Computed values

Calculations on TiMn2CdO6 (space group No. 146) with PBEsol yield a volume of 11 Å³/atom.
Calculations on boehmite (HAlO2) (space group No. 36) with rVV10 yield a volume of 8 Å³/atom. As measured, it has a volume of 8.16 Å³/atom (diffraction).
With r2SCAN, we obtain for Ru2LaSi2N (space group No. 139) a volume of 16 Å³/atom.
With LDA, we obtain for Sc2S2Se (space group R-3m) a volume of 21 Å³/atom.
Calculations on Cd4ZnSe5 (space group R-3m) with PBEsol yield a volume of 22 Å³/atom.
Calculations on La5YCl6 (space group Cm) with r²SCAN+D3(BJ) yield a volume of 31 Å³/atom.
With r²SCAN+D3(BJ)-ATM, we obtain for AlZrB4 (space group No. 47) (superlattice with 1/1 periodicity) a volume of 9 Å³/atom.
Calculations on TiHf3P4 (space group No. 156) with HSE06 yield a volume of 17 Å³/atom.
With PBEsol, we obtain for Zn2Be2CdSe5 (space group No. 160) a volume of 21 Å³/atom.
With r²SCAN+rVV10, we obtain for TiTeSe (space group No. 8) a volume of 25 Å³/atom.
With r2SCAN, we obtain for Cd2Rb2F4BrCl (space group No. 107) a volume of 24 Å³/atom.
With r²SCAN-L, we obtain for Al3As2Sb (space group No. 156) a volume of 25 Å³/atom.
With optB88-vdW, we obtain for Al2In2AsSb3 (space group No. 160) a volume of 31 Å³/atom.
Calculations on Zn6Au2CuNb3 (space group No. 65) (uniaxially strained by -3.6% along [010]) with r²SCAN+SOC yield a volume of 15 Å³/atom.
Calculations on HgCd5Se4Te2 (space group No. 156) with MACE-MPA-0+D3(BJ) (machine-learned potential) yield a volume of 31 Å³/atom.
Calculations on CsHBrI (space group No. 6) with PET-MAD-S 1.6 (machine-learned potential) yield a volume of 43 Å³/atom.